DFT results

Compound	Symmetry	Case	Method	Result	experiment
ordered Hg0.2Zn0.4Cd0.4S0.2Te0.8	P1	P1 ordering, 50% unlike pairs	HSE	ρ_calc 5.980 g cm⁻³; ⟨dNN⟩ 2.594 angstrom; unit cell dimension a 7.642 angstrom; b 7.673 angstrom; c-axis length 11.67 angstrom	-
ordered Zr0.5Ti0.5GeSe	P4mm	lattice parameters set to ZrTiSi2Se2 values	PBEsol+SOC	computed band-gap energy 0.0 eV	-
reidite (zirconium silicate)	I4_1/a	-0.75% biaxial strain parallel to (110)	r²SCAN	directionally averaged hole effective mass (harmonic mean) 1.577 m_e; strain energy Es 1.712 meV/atom; average of the two in-plane principal stresses (tension taken as positive) -3.363 GPa	-
In2CoNiSn2	R3m	+1.6% biaxial strain parallel to (11-20)	GGA-PBEsol	mean density of states in a window of roughly ±0.2 eV centred on EF 0.584 states/eV per atom; strain energy Es 4.622 meV/atom; average of the two in-plane principal stresses (tension taken as positive) 2.415 GPa	-
SrMgAg2In2	P-3m1	-	r²SCAN	cell volume per atom 25 Å3/atom	-
KAlSiO4	I-4	-	GGA-PBEsol	cell volume per atom 15 Å3/atom	KAlSiO4 (P63): volume = 14.35 Å³/atom (diffraction)
Au2InBi3	P4/mmm	-	PET-OMAD-S (machine-learned potential)	cell volume per atom 25 Å3/atom	-
AlGaO3	C2/c	-1.6% biaxial strain in the (001) plane	r²SCAN	cell volume per atom 10 Å3/atom	-
Ba3Ge2Si2	Immm	+0.75% biaxial strain parallel to (001)	GGA-PBEsol	mean density of states in a window of roughly ±0.2 eV centred on EF 0.599 states/eV per atom; strain energy Es 0.744 meV/atom; average of the two in-plane principal stresses (tension taken as positive) 0.616 GPa	-
NbWMo	C2/m	-	SevenNet-0 (machine-learned potential)	cell volume per atom 17 Å3/atom	-
TaTi5Pt2	P-4m2	-	HSE	lowest optical phonon frequency at Γ (imaginary shown as negative) 114.7 cm⁻¹	-
Au7In2Ga2	C2/m	-0.5% biaxial strain parallel to (001)	GGA-PBEsol	mean density of states in a window of roughly ±0.4 eV centred on EF 0.289 states/eV per atom; strain energy Es 0.304 meV/atom; average of the two in-plane principal stresses (tension taken as positive) -0.478 GPa	-